Calculated properties

* witherite (BaCO3) (Pnma): DFT (PBE) average volume per atom 15.8 Å³/atom [expt.: volume = 15.23 Å³/atom (diffraction)]
* potassium oxide KO₃ (Imm2): r2SCAN meta-GGA average volume per atom 18.6 Å³/atom [expt.: KO3 (I4/mcm): volume = 16.35 Å³/atom (diffraction)]
* lutetium rhodium carbide LuRh₃C (Pm-3m): r2SCAN meta-GGA average volume per atom 14.0 Å³/atom
* Th(CO₃)₂ (C2/c): r²SCAN+rVV10 average volume per atom 11.6 Å³/atom
* U₅C₂PS₂ (R-3m): r2SCAN meta-GGA average volume per atom 19.5 Å³/atom
* Zr₅Sn₃ intermetallic (P6₃/mcm): DFT (PBE) average volume per atom 22.9 Å³/atom
* rock-salt GeSe: r2SCAN meta-GGA average volume per atom 22.2 Å³/atom [expt.: GeSe (Pnma): volume = 22.57 Å³/atom (diffraction)]
* RaCu2S2 (I4/mmm): r2SCAN meta-GGA average volume per atom 20.0 Å³/atom
* cobalt beryllium phosphide CoBeP (Pnma): r2SCAN meta-GGA average volume per atom 10.6 Å³/atom
* VRe₃Ni₂ intermetallic (Pm), treated as non-magnetic: r2SCAN meta-GGA average volume per atom 13.1 Å³/atom
* TlSbS₂ (C2/c): HSE06+D3 average volume per atom 26.0 Å³/atom [expt.: TlSbS2 (P-1): volume = 26.66 Å³/atom (diffraction)]
* AgInGeS4 (I-4): r²SCAN+rVV10 average volume per atom 22.9 Å³/atom
* LuPaPt₂ intermetallic (P2₁/m): r2SCAN meta-GGA average volume per atom 21.5 Å³/atom
* quadruple perovskite LaCu₃Fe₄O₁₂: PBE+U average volume per atom 10.6 Å³/atom [expt.: volume = 10.25 Å³/atom (300 K, diffraction)]
* EuH₂B₂O₃ (P321): r2SCAN meta-GGA average volume per atom 8.8 Å³/atom
* Ac₂GeBr₂ (R-3m): r²SCAN+rVV10 average volume per atom 36.7 Å³/atom
* K4Au7Ge2 (R-3m): r2SCAN meta-GGA average volume per atom 26.4 Å³/atom [expt.: volume = 25.47 Å³/atom (diffraction)]
* copper iron fluoride CuFeF₆ (R-3): r2SCAN meta-GGA average volume per atom 12.1 Å³/atom
* La4Mn2PdPtO12 (P-1): r²SCAN+U average volume per atom 12.8 Å³/atom
* Cu2Cl3 (Imm2): r2SCAN meta-GGA average volume per atom 22.2 Å³/atom
* thorium scandium hydride Th₂ScH₆ (P-3m1): r²SCAN+rVV10 average volume per atom 12.2 Å³/atom
* Nb3Au2 (I4/mmm): DFT (PBE) average volume per atom 17.9 Å³/atom [expt.: volume = 17.34 Å³/atom (diffraction)]
* K3Cr4F12 (R-3): r²SCAN+U average volume per atom 14.4 Å³/atom
* RbNaGeF₆ (F-43m): r²SCAN+rVV10 average volume per atom 15.2 Å³/atom
* Ba₅Ir₅Ga intermetallic (Amm2): r2SCAN meta-GGA average volume per atom 29.3 Å³/atom
* niobium carbide Nb₂C (P-3m1): r²SCAN+rVV10 average volume per atom 14.0 Å³/atom
* rubidium iron telluride RbFeTe₂ (I-4m2): HSE06 hybrid DFT average volume per atom 34.4 Å³/atom
* InI (Cmcm): r²SCAN+rVV10 average volume per atom 36.0 Å³/atom [expt.: volume = 37.35 Å³/atom (diffraction)]
* Sc₃Hf₈Cu₈ intermetallic (I4/mmm): r2SCAN meta-GGA average volume per atom 17.7 Å³/atom
* Mn₃Os intermetallic (Immm): r2SCAN meta-GGA average volume per atom 13.8 Å³/atom
* NaCu2Sb2 (P4/nmm): r²SCAN+rVV10 average volume per atom 21.1 Å³/atom
* rubidium mercury titanium fluoride RbHg₂TiF₆ (P312): r²SCAN+U average volume per atom 19.4 Å³/atom